{"formula": "layered monoclinic germanium diselenide(012) surface", "case": "terminated by Se (out of GeSe), with Ge, 2 Se (out of GeSe₃), 2 Se, Se, 2 Ge, GeSe (out of GeSe₃), Se, GeSe₂, Ge (out of GeSe) and Se beneath, from the bulk band edges", "xc": "r²SCAN+rVV10", "ionization potential [eV]": 5.94}
{"formula": "KHgSbS₃(111) surface", "sg": "C2/c, no. 15", "case": "S-terminated, with Hg beneath, from the bulk band edges", "xc": "r²SCAN+rVV10", "ionization potential [eV]": 4.91}
{"formula": "TlPrMo₂O₈(100) surface", "sg": "P4/nnc, no. 126", "case": "terminated by 2 O, with 2 O and TlPrMo₂ beneath, from the bulk band edges", "xc": "DFT-r2SCAN", "remark": "4f levels left out", "ionization potential [eV]": 7.55}
{"formula": "SrTiO3", "sg": "P4mm", "case": "(100) surface, ending in half a plane of TiO2 over SrO, from the bulk band edges", "xc": "DFT-HSE06", "ionization potential [eV]": 6.42, "lab value": "SrTiO3 (cubic perovskite, Pm-3m): ionisation energy = 7.5 eV ((001) face, photoelectron spectroscopy)"}
{"formula": "Ba₂SnS₃F₂(111) surface", "sg": "Pnma, no. 62", "case": "terminated by 2 S, with a half layer of Sn, a half layer of S and Sn beneath, from the bulk band edges", "xc": "DFT-HSE06", "ionization potential [eV]": 6.85}
{"formula": "Ho₃CuSiS₇(101̄0) surface", "sg": "P6₃, no. 173", "case": "S-terminated, with S and Ho beneath, from the bulk band edges", "xc": "DFT-r2SCAN", "remark": "4f levels left out", "ionization potential [eV]": 5.86}
{"formula": "RbNa₂NiO₂(101) surface", "sg": "I4/mmm, no. 139", "case": "terminated by a half layer of Rb, with Na beneath, from the bulk band edges", "xc": "DFT-HSE06", "remark": "The ionisation energy lies outside the usual range, so it may be wrong", "ionization potential [eV]": 2.05}
{"formula": "Ba₂YMoO₆(001) surface", "sg": "P1̄, no. 2", "case": "O-terminated, with 2 Ba beneath, from the bulk band edges", "xc": "DFT-HSE06", "ionization potential [eV]": 2.47}